Task: estimate the PET-OMAD-S (machine-learned potential) result for antiperovskite Y3TlC (Pm-3m).
Answer: volume 23.0 Å³ per atom

Q: What does PET-OMAD-S (machine-learned potential) give for NaSbS2 (R3m)?
A: The volume is 22.8 Å³ per atom.
In the lab, NaSbS2 (P-1) shows a volume of 23.95 Å³/atom (diffraction).

Task: estimate the HSE result for MgHf₄Zn (P4/mmm, No. 123).
Answer: volume 21.3 Å³ per atom

Q: What does HSE give for K2NaSb (F-43m)?
A: The volume is 33.6 Å³ per atom.

Q: What does HSE give for Mg₄HgZnO₆ (C2/m, No. 12)?
A: The volume is 10.2 Å³ per atom.

Q: What does r²SCAN give for Nb₅Zn (Cmmm, No. 65)?
A: The volume is 17.4 Å³ per atom.

Task: estimate the BEEF-vdW result for BeMgSi₂As₄ (I-42m, No. 121).
Answer: volume 21.7 Å³ per atom

Q: What does SevenNet-l3i5 (machine-learned potential) give for Mo₂Si₃C₅ (R3m, No. 160) (ε_[0001] = -1.5%, uniaxial)?
A: The volume is 11.3 Å³ per atom.

Task: estimate the r2SCAN+rVV10 result for Ba₂CaPbS₄ (P2/m, No. 10).
Answer: volume 28.5 Å³ per atom

Task: estimate the GGA-PBEsol result for BaAu₂GaGe (I-4m2, No. 119) (-0.75% (110) biaxial strain).
Answer: volume 22.3 Å³ per atom

Q: What does r²SCAN give for HfIrCu (Cmcm, No. 63)?
A: The volume is 16.1 Å³ per atom.

Q: What does PET-OMat-S (machine-learned potential) give for V₂CGe MAX phase (at p = 3 GPa)?
A: The volume is 11.7 Å³ per atom.

Task: estimate the LDA result for TeSe₂ (R-3m, No. 166) (ε_[1-100] = +0.5%, uniaxial).
Answer: volume 26.7 Å³ per atom

Task: estimate the r²SCAN result for BeZnCd₂Se₄ (P-42m, No. 111).
Answer: volume 24.0 Å³ per atom

Task: estimate the PET-OMat-S (machine-learned potential) result for MgIrNi₂C (P4/mmm, No. 123).
Answer: volume 12.0 Å³ per atom

Q: What does r²SCAN give for AuAsO₂ (P2₁/m, No. 11)?
A: The volume is 15.7 Å³ per atom.

Q: What does GFN1-xTB (tight binding) give for Si₂CGe (P-4m2, No. 115) (at p = 5 GPa)?
A: The volume is 15.7 Å³ per atom.

Q: What does MACE-MPA-0 (machine-learned potential) give for corundum vanadium(III) oxide (-2% (10-10) biaxial strain)?
A: The volume is 10.5 Å³ per atom.
Experimentally, unstrained V2O3 (R-3c) has a volume of 9.91 Å³/atom (diffraction).

Q: What does MACE-MPA-0 (machine-learned potential) give for SnPtO₄ (P2/m, No. 10) (remark: doubtful)?
A: The volume is 12.0 Å³ per atom.

Task: estimate the GGA-PBEsol result for MnCo₃Ga₄ (P4/mmm, No. 123) (ε_[001] = +2%, uniaxial).
Answer: volume 11.8 Å³ per atom

Task: estimate the r²SCAN result for Ca₂NiAuIn₄ (Amm2, No. 38).
Answer: volume 22.6 Å³ per atom

Q: What does HSE give for CaGa₂Si₂ (P-3m1, No. 164)?
A: The volume is 21.1 Å³ per atom.

Task: estimate the r2SCAN+D4 result for In₂Al₅P₃As₄ (R3m, No. 160) (ε_[0001] = -1.5%, uniaxial).
Answer: volume 22.9 Å³ per atom

Q: What does r²SCAN give for Y₃GeTe₂ (C2/m, No. 12)?
A: The volume is 28.2 Å³ per atom.

Task: estimate the r²SCAN result for GaAl4AsSb4 (R3m).
Answer: volume 28.1 Å³ per atom

Task: estimate the LDA result for Rb₂NaAgTiSe₄ (C222, No. 21) (at p = 8 GPa).
Answer: volume 23.5 Å³ per atom

Task: estimate the PET-OMat-S (machine-learned potential) result for CrMoPd₈ (P4/m, No. 83) (remark: not the ground state).
Answer: volume 15.1 Å³ per atom

Task: estimate the HSE result for Ag₂GeSSe₂ (Imm2, No. 44).
Answer: volume 24.6 Å³ per atom

Task: estimate the MACE-MPA-0 (machine-learned potential) result for Ca6Pd2SbAu3 (Immm).
Answer: volume 24.3 Å³ per atom

Task: estimate the HSE result for Au₂Cu (P-1, No. 2).
Answer: volume 15.7 Å³ per atom

Task: estimate the HISS result for CuAl₃N₂S₂ (P-4m2, No. 115).
Answer: volume 13.8 Å³ per atom

Task: estimate the HSEsol result for In₃GaPSb₃ (R3m, No. 160) (at p = 2 GPa).
Answer: volume 29.1 Å³ per atom